First-principles data

InGa3Al2P6 (P3m1) by GGA-PBEsol => formation enthalpy -0.4 eV/atom
rocksalt gallium nitride (Fm$\bar{3}$m) by GGA-PBEsol => V/N 9 Å3/atom [observed: GaN (P63mc): volume = 11.52 Å³/atom (diffraction)]
Cd3PbS3Se (P3m1) by GGA-PBEsol => V/N 28 Å3/atom
Co5Cu (P-3m1), +1.6% biaxial strain in the (0001) plane, other dimensions held by GGA-PBE => net magnetization 1.4 Bohr magnetons per atom
AlBN$_{2}$ (Pmma), at 1.5 GPa by rev-vdW-DF2 => V/N 11 Å3/atom
IrPt3Ge2Si2 (Pm), +3% biaxial strain in the (001) plane by PET-MAD-S 1.6 (machine-learned potential) => V/N 16 Å3/atom
CoPtNi (P3m1) by EAM (force field) => V/N 12 Å3/atom
BaAl$_{2}$B$_{2}$O$_{7}$ (R32), +3% biaxial strain in the (0001) plane, other dimensions held by GGA-PBEsol (remark: doubtful) => harmonic mean of the directional hole effective masses 4.714 m_e
Mg$_{11}$La$_{5}$Co$_{6}$ (Cmmm) by GGA-PBE => formation enthalpy -0.1 eV/atom
MgZn$_{6}$O$_{7}$ (C2/m), +1.2% uniaxial strain along [010] by GGA-PBEsol => calculated energy gap 1.2 eV
La2LuAl3O9 (Cmmm) by GGA-PBE => maximum first-shell bond length around lanthanum 2.788 Å
L10 AuCu (P4/mmm) by GGA-PBE => C13 127.2 GPa, C33 155.0 GPa, C44 54.51 GPa, direction-averaged Drude plasma frequency 8.054 eV, Drude plasma frequency for light polarized in the basal plane 8.008 eV, Drude ħω_p (c-axis component) 8.147 eV
ordered Si$_{0.5}$Ge$_{2.5}$N$_{4}$ (Pm), +0.75% uniaxial strain along [001] by r²SCAN => E$_{strain}$ 0.484 meV per atom, uniaxial stress (tension positive) 1.927 GPa
wurtzite aluminum antimonide, +2.25% biaxial strain in the (0001) plane by DFT-LDA => cell length a 4.418 Å, c-axis length 7.041 Å, D$_{calc}$ 4.150 g cm⁻³, mean distance to the closest neighbouring atom 2.669 Å, minimum first-shell distance around Sb 2.669 Å, maximum first-shell bond length around antimony 2.689 Å [observed: unstrained AlSb (cubic, F-43m): density = 4.26 g/cm³ (298 K)]
Sc$_{5}$InN$_{6}$ (Cmmm), +0.75% biaxial strain in the (100) plane by optB88-vdW (remark: doubtful) => harmonic mean of the directional hole effective masses 0.515 m_e
TiNbGe2Si2 (C2), +1.5% shear strain between [010] and [100] by GGA-PBEsol => DOS near E$_{F}$ (about ±0.2 eV) 0.280 states/eV per atom, E$_{strain}$ 1.214 meV per atom, shear stress τ 1.752 GPa